First-principles data

Calculations on CrB-type LaGa (wavelength: 633, thickness: 10) with DFT-PBEsol yield a lowest plasma energy ħω_p over all polarisations of 2.54 eV, a ratio of the second-largest to the largest principal plasma energy of 0.88, a reflectance (633 nm) of 59 %, a plasmonic figure of merit −ε′/ε″ at 633 nm of 0.03, a L* of 83 and a CIELAB red–green component of -5.
Calculations on BaSr3Ti4O12 (P4/mmm, #123) with DFT-HSE06 yield a V/N of 12.0 Å³ per atom.
With Boltzmann equation in r²SCAN+rVV10, we obtain for Cu2BeSiTe4 (I-42m) a r2SCAN BTE coherent share of κ_lat at room temperature of 0.53 %, a ratio of maximum to minimum directional lattice thermal conductivity at room temperature from the Boltzmann transport equation with the r2SCAN functional of 1.28, a minimum over directions of the lattice thermal conductivity κ_l at room temperature from r2SCAN Boltzmann transport of 12.38 W/(m·K), a r2SCAN BTE mode-averaged phonon linewidth normalized by frequency at room temperature of 0.87 %, an isotropic average of the lattice thermal conductivity tensor at room temperature (Boltzmann transport, r2SCAN meta-GGA) of 14.70 W/(m·K) and an orientationally averaged lattice contribution to the thermal conductivity for a crystallite size of 20 nm at room temperature (vdW-corrected r2SCAN) of 2.85 W/(m·K).
With DFT-r2SCAN, we obtain for A15 V3Ge (Pm-3n, #223) a V/N of 13.3 Å³ per atom. Experimentally, it has a volume of 13.55 Å³/atom (diffraction).